Calculated properties

* Ba3Lu2O7 [I4/mmm, No. 139], +1% equibiaxial strain in (110): HSE06 calculated band gap 0.0 eV
* AcRhH6 [R-3m, No. 166], -2% equibiaxial strain in (0001): PBEsol+SOC calculated band gap 1.9 eV
* CuBS2 [I-42d], +2% biaxial strain in the (110) plane: HSE06 calculated band gap 2.9 eV [measured: CuBS2 (I-42d): optical gap = 3.61 eV (at an unstated temperature, by diffuse reflectance, on a powder)]
* HfGaS [P4/nmm]: LDA+SOC calculated band gap 0.0 eV
* PbClI [P-1, No. 2]: B1WC calculated band gap 3.5 eV
* BaCoSiO6 [P312], on the lattice of BaIrSiO6: LDA+U calculated band gap 0.0 eV
* CaIrAl4Si2 [P4/mmm, No. 123]: r2SCAN-L calculated band gap 0.0 eV
* Ti3RhMn2 [P4/mmm, No. 123]: LDA calculated band gap 0.0 eV